DFT results

crystal & space group & case & method & remark & result & measured \\
\hline
ReSeTe(001) surface & F-43m, No. 216 & 15.3 Å film & PBEsol & - & work function 4.66 eV & - \\
Ti5WRu4 & P4/mmm & (110) surface, 8.6 Å film & r2SCAN & - & calculated band gap E_g 0.00 eV & - \\
La3TiSb5 & P63/mcm & Hf substituting for Ti, 1 in 4 & rev-vdW-DF2 & doubtful & density of electronic states g(E) within roughly 0.4 eV on either side of the Fermi level 0.349 states/eV per atom & - \\
Mg2SeI2 & R-3m & sheet, 3 layers & rMS-RPBEl & - & IP 6.15 eV & - \\
Hf4Se & I-42d & (100) surface, 16.5 Å film & HSEsol & doubtful: it includes the strain energy of another functional's geometry & specific surface energy 1.80 J/m² & - \\
Mg4Ga2N(110) surface & I41/amd, No. 141 & 4.5 Å film & HSE06 & doubtful & density of electronic states g(E) within roughly 0.2 eV on either side of the Fermi level 0.149 states/eV per atom & - \\
RuIr3 & C2/m, No. 12 & V_Ru^{0} center, 32-atom cell & r2SCAN & - & mean outward displacement of first-shell atoms from the defect site -0.009 angstrom; maximum host-atom displacement 0.034 angstrom & - \\
bismuth tantalate (BiTaO4) & Cm, No. 8 & - & HSE06 & - & calculated minimum direct band gap 4.809 eV & BiTaO4 (P-1): band gap = 2.77 eV (powder, UV-visible diffuse reflectance) \\
Au6CuAgSn6 & R3, No. 146 & - & PET-OMat-S (machine-learned potential) & - & shear modulus (VRH average) 8.47 GPa; polycrystalline Young's modulus (Hill) 24.21 GPa; ω_max(Γ) of the simulation cell 142.4 cm⁻¹; ΔE_mix vs. R-3 Au3AgSn3 and R-3 Au3CuSn3 -0.204 meV per atom; Poisson's ratio (Hill) 0.428; longitudinal sound velocity v_l (polycrystalline) 2.557 km/s & - \\
B1 aluminum nitride & - & Cl_N center, 3.7% Cl & r2SCAN & - & lattice parameter along the a axis 4.090 angstrom; ⟨d⟩ from the doped site to its 6 NNs 2.238 angstrom; lattice volume change on a per-atom basis 3.942 % & - \\
MgHfSb(001) surface & P4/nmm, No. 129 & 7.3 Å film & HSE06 & - & calculated band gap E_g 0.00 eV & - \\
Co2CuSn4 & R-3m, No. 166 & - & SevenNet-0 (machine-learned potential) & - & ΔE_f -0.05 eV per atom & - \\